Simulation summary

hybrid DFT (HSE06) run on MgLa2 (space group Cmcm), -0.5% biaxial strain in the (001) plane finished: volume = 34 Å³/atom
PET-OMat-S (machine-learned potential) run on L10 CuAu, -1.6% strain applied along the [001] axis finished: volume = 15 Å³/atom; vs experiment: unstrained CuAu (P4/mmm): volume = 14.39 Å³/atom (diffraction)
PET-OMat-S (machine-learned potential) run on NbVAu2 (space group P4/mmm), -1.5% biaxial strain in the (110) plane finished: volume = 17 Å³/atom
DFT (r2SCAN) run on Ge4SSe2Te (space group P4mm) finished: volume = 24 Å³/atom
DFT (r2SCAN) run on La4SeO3 (space group Pm-3m) finished: volume = 20 Å³/atom
r2SCAN+rVV10 run on AlGa2Mn3 (space group #65) finished: volume = 13 Å³/atom
DFT-PBEsol run on W3Hf (space group #123) finished: volume = 17 Å³/atom
WC run on AlLi2NaF6 (space group #148) finished: volume = 11 Å³/atom
SCAN+rVV10 run on InRbCs2F6 (space group #148) finished: volume = 21 Å³/atom
hybrid DFT (HSE06) run on AlGa3N3Sb (space group #160) finished: volume = 15 Å³/atom
DFT (LDA) run on AlGaIn2P4 (space group #82) finished: volume = 22 Å³/atom
DFT-PBEsol run on ordered Sc0.75In0.25N (space group #221) finished: volume = 12 Å³/atom
hybrid DFT (HSE06) run on Cu4NiRh2 (space group #139) (remark: doubtful: the cell isn't fully relaxed) finished: volume = 14 Å³/atom
rev-vdW-DF2 run on Al2In2As3Sb (space group #160) finished: volume = 28 Å³/atom
PET-OMAD-S (machine-learned potential) run on Hf2Mg (space group #12) finished: volume = 22 Å³/atom
PET-OMat-S (machine-learned potential) run on BiSbIn2O6 (space group #31), +1% strain applied along the [001] axis finished: volume = 14 Å³/atom
DFT (r2SCAN) run on CdO (space group Fm-3m), -1.6% uniaxial strain along [001] finished: volume = 13 Å³/atom; vs experiment: unstrained CdO (Fm-3m): volume = 12.94 Å³/atom (diffraction)
rev-vdW-DF2 run on ε-InSe, (0001) biaxial strain, ε = -1.2% finished: volume = 29 Å³/atom
hybrid DFT (HSE06) run on CSi3 (space group #59) finished: volume = 15 Å³/atom
PET-MAD-S 1.6 (machine-learned potential) run on LaCaBa10 (space group #139) finished: volume = 58 Å³/atom
DFT (r2SCAN) run on ordered In0.5Al0.5P (space group #115), (110) biaxial strain, ε = +1% finished: volume = 23 Å³/atom
PET-OMat-S (machine-learned potential) run on B2 AlRh (space group #221), -2% strain applied along the [110] axis finished: volume = 13 Å³/atom
LAK run on Pd2AuSn (space group Fm-3m) finished: volume = 18 Å³/atom
SOGGA11 run on ScLaS2 (space group #123) finished: volume = 21 Å³/atom